Simulation summary

Calculations on ordered InP₀.₇₅Sb₀.₂₅ [#25] with DFT (LDA) yield a cell volume per atom of 27 Å3/atom.

Calculations on CsBeCl3 [Cmc21] with DFT-PBEsol (remark: doubtful) yield a hole eff. mass (directional harmonic avg.) of 2.206 m₀.

Calculations on hexagonal Pd₂Ge (+5.4% shear strain between [0001] and [11-20]) with DFT-r2SCAN yield an average DOS within approximately ±0.2 eV of the Fermi level of 0.239 states/eV per atom, an elastic strain energy of 11.22 meV per atom and a τ of 4.391 GPa.

Calculations on Cu₂Pt [#225] (on the lattice of PtAl2) with DFT (LDA) yield an average DOS within approximately ±0.2 eV of the Fermi level of 0.455 states/eV per atom and an average Fermi velocity of 3.383 10⁵ m/s.

Calculations on L12 Pd3Sn [Pm-3m] (+1.5% biaxial strain in the (111) plane, other dimensions held) with DFT (LDA) yield a min. optical phonon freq. at Γ (imag. as negative) of 104.0 cm⁻¹.

Calculations on SnGe3STe3 [Pm] with MACE-MPA-0 (machine-learned potential) yield a ΔHf of -0.2 eV/atom.

Calculations on Al₄GaBAs₆ [#8] with GFN1-xTB (tight binding) yield a cell volume per atom of 20 Å3/atom.

With r2SCANh, we obtain for SnK₂Br₄ [#12] a computed Eg (direct) of 3.374 eV.

With DFT (LDA), we obtain for HgZn2Te3 [C2221] a computed bandgap energy of 0.5 eV.

With PET-MAD-S 1.6 (machine-learned potential), we obtain for ZnPt₂ScSr [#22] a cell volume per atom of 21 Å3/atom.

Calculations on ScZnRbBr₆ [#149] with PET-OMAD-S (machine-learned potential) yield a stiffness matrix element C44 of 6.16 GPa, a VRH Poisson's ratio of 0.295, a longitudinal wave velocity of the polycrystalline aggregate of 2.619 km/s, a transverse sound velocity vt of the polycrystalline aggregate of 1.411 km/s and a Debye temperature from elastic constants of 145.3 K.

Calculations on Y₃MgN [#221] (+1.5% biaxial strain in the (001) plane) with DFT-HSE06 (remark: without LO-TO splitting) yield a highest phonon wavenumber at q = 0 (without LO–TO splitting) of 342 cm⁻¹.

Experiment gives unstrained CeO2 (Fm-3m) a thermal conductivity of 11.5 W/(m K) (ceramic, 311 K, bulk density 6.20 g/cm3, not fully dense), a thermal conductivity of 10.8 W/(m K) (300 K) and a thermal conductivity of 12 W/(m K) (300 K, technical insulator ceramic, not fully dense). With PET-OMat-S+D3(BJ) (machine-learned potential), we obtain for ceria (CeO2) [Fm-3m] (+1.5% uniaxial strain along [001]) an isotropic average of the lattice thermal conductivity tensor at 300 K of 13.06 W/m-K, a lattice thermal conductivity κ⊥ (normal to c) at 300 K of 12.60 W/m-K, a lattice thermal conductivity parallel to c (300 K) of 13.97 W/m-K and an average lattice thermal conductivity of the isotopically pure crystal at 300 K of 13.08 W/m-K.

Calculations on PtAg₇ [#225] (on the lattice of Rh7Pt) with HSEsol yield a computed bandgap energy of 0.0 eV.

With DFT-HSE06, we obtain for SnNiLa₂ [#160] a computed bandgap energy of 0.0 eV.

Calculations on Mg₆Ca₂SrN₆ [#162] with PET-OMAD-S (machine-learned potential) yield an isotropic average of the lattice thermal conductivity tensor at 300 K of 8.657 W/m-K, a lattice thermal conductivity κ⊥ (normal to c) at 300 K of 9.207 W/m-K, a lattice thermal conductivity parallel to c (300 K) of 7.556 W/m-K and an average lattice thermal conductivity of the isotopically pure crystal at 300 K of 8.790 W/m-K.